Calculated properties

compound, symmetry, system, functional, average volume per atom [A^3/atom], measured
SrPd3P2, C2/m, -, r2SCAN, 17.4, -
AuPt2H2, No. 139, -, r2SCAN, 11.1, -
HePd28Au20, No. 123, spin polarization neglected, r2SCAN, 15.8, -
Ni24CdSr23O72, No. 8, -, r2SCAN+U, 12.0, -
AlTiZr, No. 194, -, r2SCAN, 18.6, -
K2SiSeS2, C2/m, -, r2SCAN+rVV10, 27.9, -
Mn2TaSe6, C2/m, -, r2SCAN+rVV10, 22.0, -
CuAs2, No. 15, -, r2SCAN, 18.8, -
YNi3Ge2, P6/mmm, -, r2SCAN, 14.7, -
WZr15Ca16O48, No. 2, -, PBEsol, 12.7, -
BaNa2Si4, No. 46, -, HSE06, 26.1, "volume = 26.21 Å³/atom (296 K, diffraction)"
Mg2Na3F7, No. 139, -, r2SCAN+rVV10, 12.0, -